First-principles data

formula  space group  case  experimental value  theory  remark  result
1T-hafnium diselenide  P-3m1  -  band gap = 1.1 eV  HSE03  -  computed widest gap in the density of states around EF 0.966 eV; computed gap between the highest occupied and lowest unoccupied levels 0.966 eV
zirconium dioxide (ZrO2)  Pca21  neutral interstitial O, cell size N_atoms = 24  undoped ZrO2 (phase not stated): band gap = 5.8 eV (indirect)  r2SCAN  -  computed widest gap in the density of states around EF 4.007 eV; computed gap between the highest occupied and lowest unoccupied levels 4.007 eV
TiPBr  P3m1  -  -  HSE06  -  computed widest gap in the density of states around EF 1.872 eV; computed gap between the highest occupied and lowest unoccupied levels 1.872 eV
Al2InGa9N12 (aluminum indium gallium nitride)  Cm  neutral Al on the Ga site (site 4 of 6), cell size N_atoms = 24  -  HSE06@PBE  -  computed widest gap in the density of states around EF 3.359 eV; computed gap between the highest occupied and lowest unoccupied levels 3.359 eV
SnMg2SiN4  I-4  neutral Mg vacancy (site 2 of 2), cell size N_atoms = 32  -  LDA  -  computed widest gap in the density of states around EF 1.161 eV; computed gap between the highest occupied and lowest unoccupied levels 0.238 eV
ZnFe2HfO6 (zinc iron hafnium oxide)  R3  N atom occupying an O lattice site (site 2 of 2), sublattice concentration 1/24  -  PBE0  -  computed widest gap in the density of states around EF 2.573 eV; computed gap between the highest occupied and lowest unoccupied levels 2.573 eV; net magnetic moment of the simulation cell (spin only) 1 μ_B; largest single-site spin moment (m_max) 3.966 μ_B
GaAl2As3 (gallium aluminum arsenide)  Imm2  neutral As vacancy (next to 3 Al and 1 Ga), cell size N_atoms = 30  -  PBE  -  computed widest gap in the density of states around EF 0.450 eV; computed gap between the highest occupied and lowest unoccupied levels 0.000 eV
GaCsS2-mC16  -  -  -  PBE0@PBE  -  computed widest gap in the density of states around EF 4.783 eV; computed gap between the highest occupied and lowest unoccupied levels 4.783 eV
SnPtS4 (tin platinum sulfide)  Imma  neutral S on the Pt site, cell size N_atoms = 24  -  vdW-DF-C09  -  computed widest gap in the density of states around EF 0.630 eV; computed gap between the highest occupied and lowest unoccupied levels 0.630 eV
Mo4S3Se3Te2  Pm  -  -  r2SCAN+D3(BJ)  -  computed widest gap in the density of states around EF 0.570 eV; computed gap between the highest occupied and lowest unoccupied levels 0.570 eV
β-AlGaO3  -  -  AlGaO3 (alloy, R-3c): band gap = 6.45 eV (film, XPS energy-loss onset)  PBE  -  computed widest gap in the density of states around EF 3.119 eV; computed gap between the highest occupied and lowest unoccupied levels 3.119 eV
Sc2InGaN4 (scandium indium gallium nitride)  R-3m  -  -  HSEsol  -  computed widest gap in the density of states around EF 2.880 eV; computed gap between the highest occupied and lowest unoccupied levels 2.880 eV
double perovskite Sr2AlTaO6  Fm-3m  neutral Sr vacancy, 40-atom cell  -  PBE  -  computed widest gap in the density of states around EF 3.738 eV; computed gap between the highest occupied and lowest unoccupied levels 0.000 eV
LiScS2 (lithium scandium sulfide)  P3m1  Cl atom occupying a S lattice site (site 6 of 6), sublattice concentration 1/18  -  AM05  doubtful: the moment doesn't fit the electron count, so bands are partly filled on this k-mesh  computed widest gap in the density of states around EF 1.587 eV; computed gap between the highest occupied and lowest unoccupied levels 0.000 eV
NbTaLiNaO6  R3  -  -  PBEsol  -  computed widest gap in the density of states around EF 3.101 eV; computed gap between the highest occupied and lowest unoccupied levels 3.101 eV
cubic perovskite cesium magnesium fluoride  -  -  -  HSE06@PBE  -  computed widest gap in the density of states around EF 9.088 eV; computed gap between the highest occupied and lowest unoccupied levels 9.088 eV
WSSe  P3m1  -  WSSe (P3m1): optical gap = 1.84 eV (film, 1 layer, photoluminescence band centre)  GFN1-xTB (tight binding)  -  computed widest gap in the density of states around EF 0.973 eV; computed gap between the highest occupied and lowest unoccupied levels 0.973 eV
thallium(I) chloride (TlCl)  Cmcm  Pb atom occupying a Tl lattice site, 12.5% Pb doping, -0.5% biaxial strain in the (100) plane  undoped TlCl (Pm-3m): band gap = 3.22 eV (indirect)  PBE  -  computed widest gap in the density of states around EF 2.124 eV; computed gap between the highest occupied and lowest unoccupied levels 0.000 eV
MnHfO3 (manganese hafnium oxide)  R3c  -  -  HSE06  -  computed widest gap in the density of states around EF 4.548 eV; computed gap between the highest occupied and lowest unoccupied levels 4.548 eV; largest single-site spin moment (m_max) 4.055 μ_B
Cs2Mg2Br3I3  P-6m2  neutral Mg vacancy, 30-atom cell  -  LAK  -  computed widest gap in the density of states around EF 4.124 eV; computed gap between the highest occupied and lowest unoccupied levels 0.174 eV
WMoS2Se2  P3m1  Ta substituting for W, 1 in 4  WMoS2Se2 (alloy, P63/mmc): optical gap = 1.74 eV (nanostructure, UV-Vis absorbance)  r2SCAN+rVV10  -  computed widest gap in the density of states around EF 0.479 eV; computed gap between the highest occupied and lowest unoccupied levels 0.000 eV
SiGe3S8  C2  -  -  HSE06@PBE  -  computed widest gap in the density of states around EF 2.568 eV; computed gap between the highest occupied and lowest unoccupied levels 2.568 eV
InAlN2  I-42d  neutral In vacancy, 32-atom cell  Al0.5In0.5N (alloy, wurtzite, P63mc): optical gap = 2.56 eV (film, sputtered on sapphire, degenerate n-type 10^20-10^21 cm-3, Burstein-Moss shifted)  PBE0  -  computed widest gap in the density of states around EF 0.773 eV; computed gap between the highest occupied and lowest unoccupied levels 0.000 eV; net magnetic moment of the simulation cell (spin only) 1 μ_B; largest single-site spin moment (m_max) 0.175 μ_B
KSbP2S7  C2  neutral Sb on the S site (site 1 of 4), cell size N_atoms = 33  -  HSE06@PBE  -  computed widest gap in the density of states around EF 1.574 eV; computed gap between the highest occupied and lowest unoccupied levels 1.287 eV; net magnetic moment of the simulation cell (spin only) 1 μ_B; largest single-site spin moment (m_max) 0.279 μ_B
ZrHfSi2O8  I-4m2  Al atom occupying a Si lattice site (site 1 of 2), Al doping level: 12.5%  -  PBE  doubtful: the moment doesn't fit the electron count, so bands are partly filled on this k-mesh  computed widest gap in the density of states around EF 4.790 eV; computed gap between the highest occupied and lowest unoccupied levels 0.000 eV
GeSi2N4  Pm  neutral N vacancy (site 1 of 8), cell size N_atoms = 28  -  PBEsol+D3  -  computed widest gap in the density of states around EF 1.212 eV; computed gap between the highest occupied and lowest unoccupied levels 0.000 eV
In3GaAlP5  R3m  Pb substituting for In (site 3 of 3), 11.1% Pb  -  HSE06  -  computed widest gap in the density of states around EF 1.050 eV; computed gap between the highest occupied and lowest unoccupied levels 0.000 eV
GaAlN2  P3m1  -  -  HSE06@PBE  -  computed widest gap in the density of states around EF 3.975 eV; computed gap between the highest occupied and lowest unoccupied levels 3.975 eV
SrF2  Pnma  -  -  PBE0@PBE  -  computed widest gap in the density of states around EF 10.35 eV; computed gap between the highest occupied and lowest unoccupied levels 10.35 eV
Mg2AsCl  P3m1  Te atom occupying a Cl lattice site, 1 in every 9, with -1.2% equibiaxial strain parallel to (0001) in the ordered crystal's frame  -  LAK  -  computed widest gap in the density of states around EF 2.012 eV; computed gap between the highest occupied and lowest unoccupied levels 0.000 eV
CuScSe2 (copper scandium selenide)  I-42d  Cd atom occupying a Sc lattice site, Cd doping level: 25%  -  r2SCAN  -  computed widest gap in the density of states around EF 1.513 eV; computed gap between the highest occupied and lowest unoccupied levels 0.000 eV
Al2AsP  P3m1  neutral P-on-As antisite (site 2 of 3), 48-atom cell  -  PBEsol+D3(BJ)  -  computed widest gap in the density of states around EF 1.112 eV; computed gap between the highest occupied and lowest unoccupied levels 1.112 eV